DFT results

Formula; Space group; Case; Theory; Result; lab value
rhombohedral ordered Ge0.875Si0.125C; R3m; P = 1 GPa; r2SCAN+rVV10; "lattice parameter a 2.971 angstrom; length of lattice vector c 76.54 angstrom; mass density 5.387 g/cm^3; mean NN distance 1.909 angstrom; distance from germanium to the closest atom in its first coordination shell 1.878 angstrom; d_max from Ge to its first coordination shell 2.971 angstrom"; -
orthorhombic CdSiAsP; I212121; -; r2SCAN meta-GGA; "lattice parameter a 5.764 angstrom; b lattice parameter 5.846 angstrom; length of lattice vector c 10.71 angstrom; mass density 4.534 g/cm^3; mean NN distance 2.368 angstrom"; -
C10H6Se2; P-1; -1% biaxial strain in the (001) plane; HSE06+D3; "lattice parameter a 5.687 angstrom; b lattice parameter 7.858 angstrom; length of lattice vector c 10.05 angstrom; mass density 2.179 g/cm^3; mean NN distance 1.237 angstrom; distance from carbon to the closest atom in its first coordination shell 1.079 angstrom"; -
tetragonal MnFe4Co4Ni; P4mm; -; GGA-PBEsol; "lattice parameter a 2.450 angstrom; length of lattice vector c 17.54 angstrom; mass density 9.033 g/cm^3; mean NN distance 2.435 angstrom"; -
rhombohedral HfTaC2; R-3m; -; r2SCAN meta-GGA; "lattice parameter a 3.208 angstrom; length of lattice vector c 15.77 angstrom; mass density 13.59 g/cm^3; mean NN distance 2.258 angstrom; distance from hafnium to the closest atom in its first coordination shell 2.299 angstrom; d_max from Hf to its first coordination shell 2.299 angstrom"; Ta0.5Hf0.5C (alloy, rock salt, Fm-3m): density = 13.6 g/cm³ (X-ray diffraction)
cyclododecasulfur (sulphur); -; -; r2SCAN+D3(BJ); "lattice parameter a 4.628 angstrom; b lattice parameter 9.111 angstrom; length of lattice vector c 14.53 angstrom; mass density 2.085 g/cm^3; mean NN distance 2.049 angstrom; distance from sulfur to the closest atom in its first coordination shell 2.048 angstrom"; a = 4.725, b = 9.104, c = 14.532 Å (diffraction, on the paper's own axes), density = 2.036 g/cm³ (S12 (orthorhombic))
foordite (tin niobate); -; -; r2SCAN meta-GGA; "lattice parameter a 17.17 angstrom; b lattice parameter 4.890 angstrom; length of lattice vector c 5.585 angstrom; mass density 5.674 g/cm^3; lattice angle β of the conventional cell 91.39 °"; SnNb2O6 (C2/c): a = 17.12 Å (film, 20 nm, X-ray diffraction, on the paper's own axes)
triclinic Sr4As2ClBr; P-1; -; HSE06 hybrid DFT; "lattice parameter a 8.895 angstrom; b lattice parameter 8.944 angstrom; length of lattice vector c 8.968 angstrom; mass density 4.012 g/cm^3; mean NN distance 3.083 angstrom; distance from bromine to the closest atom in its first coordination shell 3.190 angstrom"; -
tetragonal V5Al4; I4/mmm; -; r2SCAN meta-GGA; "lattice parameter a 8.671 angstrom; length of lattice vector c 3.376 angstrom; mass density 4.745 g/cm^3; mean NN distance 2.595 angstrom"; -
rhombohedral HfZr2Co9; R-3m; (0001) biaxial strain, ε = +1%; r2SCAN meta-GGA; "lattice parameter a 4.772 angstrom; length of lattice vector c 23.33 angstrom; mass density 9.649 g/cm^3; mean NN distance 2.449 angstrom; distance from hafnium to the closest atom in its first coordination shell 2.755 angstrom; d_max from Hf to its first coordination shell 3.222 angstrom"; -
trigonal FeCo2Pd; P3m1; -; GGA-PBEsol; "lattice parameter a 2.576 angstrom; length of lattice vector c 8.264 angstrom; mass density 9.798 g/cm^3; mean NN distance 2.474 angstrom"; -
monoclinic Fe7Ni3; C2/m; -; GGA-PBEsol; "lattice parameter a 12.82 angstrom; b lattice parameter 3.439 angstrom; length of lattice vector c 4.998 angstrom; mass density 8.708 g/cm^3; mean NN distance 2.443 angstrom; lattice angle β of the conventional cell 101.0 °"; -
monoclinic TaMo2S3Se3; Cm; -; rev-vdW-DF2; "lattice parameter a 12.61 angstrom; b lattice parameter 3.300 angstrom; length of lattice vector c 9.786 angstrom; mass density 6.671 g/cm^3; mean NN distance 2.471 angstrom; lattice angle β of the conventional cell 120.3 °"; -
monoclinic Pt3TeSe3S2; Cm; -; GGA-PBEsol; "lattice parameter a 11.97 angstrom; b lattice parameter 3.734 angstrom; length of lattice vector c 8.263 angstrom; mass density 9.168 g/cm^3; mean NN distance 2.461 angstrom; lattice angle β of the conventional cell 96.07 °"; -
trigonal Ba3MnSb2O6; P-3m1; P = 9 GPa; r2SCAN meta-GGA; "lattice parameter a 5.680 angstrom; length of lattice vector c 6.799 angstrom; mass density 7.048 g/cm^3; mean NN distance 2.202 angstrom; distance from oxygen to the closest atom in its first coordination shell 2.019 angstrom; relative volume change -8.983 %"; -
monoclinic ZrMo2Se4Te2; Cm; -; r2SCAN+rVV10; "lattice parameter a 13.72 angstrom; b lattice parameter 3.448 angstrom; length of lattice vector c 10.53 angstrom; mass density 6.627 g/cm^3; mean NN distance 2.602 angstrom; lattice angle β of the conventional cell 120.8 °"; -
orthorhombic AgRu2Al3In; Amm2; (001) biaxial strain, ε = +2.4%; r2SCAN meta-GGA; "lattice parameter a 4.747 angstrom; b lattice parameter 4.741 angstrom; length of lattice vector c 19.66 angstrom; mass density 7.591 g/cm^3; mean NN distance 2.641 angstrom; distance from silver to the closest atom in its first coordination shell 2.703 angstrom"; -
tetragonal Rh4AuIn3; P4/mmm; -; r2SCAN meta-GGA; "lattice parameter a 4.514 angstrom; length of lattice vector c 6.401 angstrom; mass density 12.13 g/cm^3; mean NN distance 2.760 angstrom"; -
trigonal WTi2SiC4; P3m1; -; r2SCAN meta-GGA; "lattice parameter a 3.244 angstrom; length of lattice vector c 10.86 angstrom; mass density 5.971 g/cm^3; mean NN distance 1.963 angstrom"; -
rhombohedral Cd2Zn3Ga3; R32; (0001) biaxial strain, ε = +2%; r2SCAN meta-GGA; "lattice parameter a 7.372 angstrom; length of lattice vector c 9.148 angstrom; mass density 7.290 g/cm^3; mean NN distance 2.687 angstrom; distance from gallium to the closest atom in its first coordination shell 2.619 angstrom; d_max from Ga to its first coordination shell 3.239 angstrom"; -
hexagonal Gd2TcGa; P63cm; -; PBE+U; "lattice parameter a 8.019 angstrom; length of lattice vector c 9.798 angstrom"; -
orthorhombic CrSn2; Fddd; -; r2SCAN meta-GGA; "lattice parameter a 5.387 angstrom; b lattice parameter 9.241 angstrom; length of lattice vector c 18.29 angstrom; mass density 8.447 g/cm^3; mean NN distance 2.734 angstrom"; a = 5.424, b = 9.428, c = 18.47 Å (diffraction, on the paper's own axes)
monoclinic Bi7SbS12; Pm; -; r2SCAN+D3(BJ); "lattice parameter a 11.09 angstrom; b lattice parameter 3.968 angstrom; length of lattice vector c 11.34 angstrom; mass density 6.554 g/cm^3; mean NN distance 2.634 angstrom; lattice angle β of the conventional cell 90.41 °"; -
orthorhombic Co6Fe3Al2In; Immm; under uniaxial strain of -2.25% in the [100] direction; GGA-PBEsol; "lattice parameter a 3.939 angstrom; b lattice parameter 5.844 angstrom; length of lattice vector c 12.07 angstrom; mass density 8.245 g/cm^3; mean NN distance 2.416 angstrom; distance from indium to the closest atom in its first coordination shell 2.518 angstrom"; -
orthorhombic Hf2B3C; Imm2; under uniaxial strain of -3% in the [010] direction; r2SCAN meta-GGA; "lattice parameter a 3.072 angstrom; b lattice parameter 6.949 angstrom; length of lattice vector c 5.298 angstrom; mass density 11.79 g/cm^3; mean NN distance 1.983 angstrom; distance from boron to the closest atom in its first coordination shell 1.704 angstrom"; -
monoclinic KSbI4; C2/m; -; r2SCAN+D3(BJ); "lattice parameter a 13.85 angstrom; b lattice parameter 4.446 angstrom; length of lattice vector c 8.618 angstrom; mass density 4.308 g/cm^3; mean NN distance 3.108 angstrom; lattice angle β of the conventional cell 103.8 °"; -
orthorhombic Ni2In; Cmcm; under uniaxial strain of +1.5% in the [100] direction; r2SCAN meta-GGA; "lattice parameter a 3.622 angstrom; b lattice parameter 11.51 angstrom; length of lattice vector c 3.904 angstrom; mass density 9.479 g/cm^3; mean NN distance 2.558 angstrom; distance from nickel to the closest atom in its first coordination shell 2.556 angstrom"; -
Sn5SSe5Te4; P3m1; -2% biaxial strain in the (0001) plane; r2SCAN+D3(BJ); "lattice parameter a 3.839 angstrom; length of lattice vector c 32.59 angstrom; mass density 6.110 g/cm^3; mean NN distance 2.766 angstrom; distance from tellurium to the closest atom in its first coordination shell 2.890 angstrom; d_max from Te to its first coordination shell 2.898 angstrom"; -
triclinic AlIn2Se3; P1; under uniaxial strain of +3.6% in the [010] direction; HSE06+D3; "lattice parameter a 6.816 angstrom; b lattice parameter 7.038 angstrom; length of lattice vector c 8.757 angstrom; mass density 4.724 g/cm^3; mean NN distance 2.500 angstrom; distance from aluminum to the closest atom in its first coordination shell 2.416 angstrom"; -
tetragonal Pb2RuTaO6; P4/mmm; -; r2SCAN meta-GGA; "lattice parameter a 4.022 angstrom; length of lattice vector c 8.021 angstrom; mass density 10.14 g/cm^3; mean NN distance 2.128 angstrom; distance from ruthenium to the closest atom in its first coordination shell 2.011 angstrom; d_max from Ru to its first coordination shell 2.049 angstrom"; -
monoclinic SOI2; P21/c; P = 1 GPa; rev-vdW-DF2; "lattice parameter a 9.022 angstrom; b lattice parameter 6.244 angstrom; length of lattice vector c 8.041 angstrom; mass density 4.472 g/cm^3; mean NN distance 2.035 angstrom; mean first-shell distance at the I site 2.585 angstrom"; -
BaSr2RuSb2O6; P3m1; +2% biaxial strain in the (0001) plane; r2SCAN meta-GGA; "lattice parameter a 5.823 angstrom; length of lattice vector c 6.722 angstrom; mass density 6.337 g/cm^3; mean NN distance 2.215 angstrom; distance from antimony to the closest atom in its first coordination shell 2.034 angstrom; d_max from Sb to its first coordination shell 2.059 angstrom"; -